Simulation summary

With B3LYP, we obtain for IrPt<sub>7</sub>O<sub>15</sub>F (P3<sub>2</sub>) a formation enthalpy of -0.5 eV atom⁻¹. Calculations on the (010) surface of ThCo (Cmcm) (no spin) with r2SCAN yield a WF of 2.7 eV. Calculations on the La-Ni-Rh compound LaNi<sub>2</sub>Rh<sub>3</sub> (P6/mmm) with r2SCAN yield a formation enthalpy of -0.4 eV atom⁻¹. Calculations on the molybdenum beryllium boride MoBeB (P6<sub>3</sub>/mmc) with LDA yield a volume per atom of 9 Å³/atom. Calculations on RuLuLaBaSiO<sub>3</sub> (P4/nmm) with r2SCAN yield a modulus of rigidity of 62 GPa and a modulus of elasticity of 159 GPa. With r2SCAN, we obtain for a neutral N vacancy in Ta29AsN50 (Amm2) (N-rich) an E<sub>form</sub> of 1.3 eV. Calculations on the barium tantalum oxide Ba<sub>2</sub>Ta<sub>15</sub>O<sub>32</sub> (R-3) with r2SCAN yield a volume per atom of 13 Å³/atom. Measurements on it find a volume of 12.61 Å³/atom (diffraction). Calculations on a (20-21) slab of dhcp La (P6<sub>3</sub>/mmc) with r2SCAN yield a WF of 3.0 eV. In experiments on La (P63/mmc), the work function is 3.3 eV (thermal work function). With rev-vdW-DF2, we obtain for CsCuS (Cmcm) a formation enthalpy of -0.8 eV atom⁻¹. Calculations on Al<sub>2</sub>Ge<sub>2</sub>TeO<sub>10</sub> (P4<sub>2</sub>/mnm) with r²SCAN+rVV10 yield a formation enthalpy of -2.2 eV atom⁻¹. Calculations on the neodymium samarium protactinium oxide Nd<sub>2</sub>SmPa<sub>3</sub>O<sub>12</sub> (P-3m1) with r2SCAN yield a formation enthalpy of -4.0 eV atom⁻¹. Calculations on Zr<sub>16</sub>CaC<sub>8</sub>Te<sub>7</sub> (P-6m2) with a learned potential, on a structure that the potential relaxed and DFT didn't yield a MLIP-relaxed volume (no DFT relaxation) of 18.00 Å³/atom, a formation energy from a machine-learning potential on its own relaxed structure without DFT relaxation of -0.963 eV atom⁻¹ and a ΔE<sub>MLIP</sub> vs. competing phases (MLIP-relaxed, not DFT-relaxed) of 122 meV atom⁻¹. With r2SCAN, we obtain for a (0001) slab of strontium tin arsenide SrSnAs<sub>2</sub> (R-3m) a surface energy γ of 0.5 J/m2. Calculations on the lithium rhodium antimonide Li<sub>2</sub>RhSb (F-43m) with r²SCAN+rVV10 yield a formation enthalpy of -0.6 eV atom⁻¹. With HSEsol, we obtain for Ag<sub>2</sub>GeS<sub>3</sub> (Cc) a calculated energy band gap of 2.0 eV. When Ag2GeS3 (Cmc21) is measured, the band gap is 1.98 eV (optical absorption edge). Calculations on ZnCdCa<sub>3</sub>As<sub>2</sub>S<sub>2</sub> (P2<sub>1</sub>/m) with r2SCAN yield a high-frequency dielectric constant ε<sub>∞</sub> (r2SCAN) of 7.33. Calculations on a (01-12) slab of scandium titanium boride ScTi<sub>2</sub>B<sub>6</sub> (R-3m) with r2SCAN yield a surface energy γ of 3.3 J/m2. With r²SCAN+rVV10, we obtain for the thallium platinum sulfide TlPt<sub>2</sub>S<sub>3</sub> (P-3m1) a volume per atom of 21 Å³/atom. With r2SCAN, we obtain for the Ti-Nb-Mo compound TiNbMo (I4mm) a calculated energy band gap of 0.0 eV. Calculations on Ca2Sb (I4/mmm) with r²SCAN+rVV10 yield a volume per atom of 31 Å³/atom. In the lab, Ca2Sb (I4mm) shows a volume of 30.04 Å³/atom (diffraction). Calculations on NbTi<sub>17</sub>Ba<sub>5</sub>CsSb<sub>24</sub> (Fmm2) with r²SCAN+rVV10 yield a ρ<sub>calc</sub> of 6.48 g/cm³. Calculations on the zirconium niobium carbide ZrNbC<sub>2</sub> (Fd-3m) with r2SCAN yield a bulk modulus B<sub>0</sub> of 272 GPa. Calculations on a (101) slab of W-Pt compound WPt<sub>3</sub> (Pmmn) with r2SCAN yield a surface energy γ of 2.3 J/m2. With r2SCAN, we obtain for the praseodymium iron germanide PrFeGe<sub>2</sub> (P-1) a bulk modulus B<sub>0</sub> of 86 GPa.